Simulation summary

compound, symmetry, case, functional, remark, result, expt.
SiGe, P-4m2, "neutral Ge vacancy (next to 2 Ge and 2 Si), 64-atom cell", HSE06, -, largest spin moment on one atom 0.163 μB, -
YCr2O6, "P-31m, trigonal", "(11-20) slab, 9.8 Å film", HSE12s, -, largest spin moment on one atom 1.829 μB, -
Rb2LiTiCl6, "P-3m1, trigonal", -, BEEF-vdW, -, largest spin moment on one atom 0.866 μB, -
CaMnC2O6, R-3, -, WC, -, largest spin moment on one atom 4.534 μB, -
ordered Ga0.875Al0.125Te0.375Se0.625, "P3m1, trigonal", "substitutional Br on the Se site (Br_Se) (site 2 of 5), 1 in 15", HSE06+D3(BJ), -, largest spin moment on one atom 0.043 μB, -
Cs2NiCl5, I4mm, "(100) surface, 18.0 Å film", vdW-DF2, -, largest spin moment on one atom 0.662 μB, -
NiZnGeO4, "Cmcm, orthorhombic", -, r2SCAN+rVV10, not the ground state, largest spin moment on one atom 1.709 μB, -
cesium hexabromouranate(IV), "Fm-3m, cubic", "(111) slab, 19.1 Å film", PBEsol+SOC, "doubtful: differences from other cells or methods may come from unequal k-meshes, smearings or other settings", "largest spin moment on one atom 1.644 μB; largest orbital moment on one atom, in size 3.128 μB", -
gamma-nickel(II) orthosilicate, -, -, LDA+U, -, largest spin moment on one atom 1.663 μB, "Ni2SiO4 (Pnma): ordered moment = 2.03 μB (for Ni, 2 K, neutron powder diffraction)"
Ce2SeF4, "R-3m, rhombohedral", -, LDA+U, -, largest spin moment on one atom 0.986 μB, -
L12-ordered CoPt3, -, "(111) slab, 4.4 Å film", r²SCAN, -, largest spin moment on one atom 2.378 μB, -
Na2UO3, C2/m, -, PBEsol, -, largest spin moment on one atom 1.561 μB, -
VGe2O6, C2/c, "(001) surface, 7.8 Å film", HSE12s, -, largest spin moment on one atom 1.658 μB, -
KGdS2, "R-3m, rhombohedral", "(11-20) slab, 8.1 Å film", LDA, -, largest spin moment on one atom 7.132 μB, -
NiCN2, Cmcm, "neutral C-on-N antisite, 32-atom cell", r²SCAN, -, largest spin moment on one atom 1.423 μB, -
iron tetrachloride, "Cmmm, orthorhombic", -, optB88-vdW, -, largest spin moment on one atom 2.587 μB, -
CsYMnBr6, P312, -, r²SCAN, -, largest spin moment on one atom 4.622 μB, -
RbDyO2, "R-3m, rhombohedral", -, HSE06, -, largest spin moment on one atom 4.919 μB, -
AuInCr4S8, "F-43m, cubic", -, LAK, -, largest spin moment on one atom 3.072 μB, -
Rb2K2BeAs2, -, "(11-20)-cut slab, about 8 Å thick (on the ordered crystal's own axes), with Fe for the outermost Be", HSE06, -, largest spin moment on one atom 3.422 μB, -
CaV2O5, "Pmmn, orthorhombic", -, PBEsol, -, largest spin moment on one atom 0.691 μB, -
K2NaCrH6, "Fm-3m, cubic", -, WC, -, largest spin moment on one atom 2.891 μB, -
BaUSi2O8, "Cmcm, orthorhombic", "neutral O monovacancy (V_O) (site 3 of 5), 24-atom cell", DD-r2SCANH, "doubtful: differences from other cells or methods may come from unequal k-meshes, smearings or other settings", largest spin moment on one atom 1.344 μB, -
ordered Mg0.75Cd0.25S, "P-43m, cubic", "substitutional Ga on the Cd site (Ga_Cd), 1 in 8", TASK, -, largest spin moment on one atom 0.401 μB, -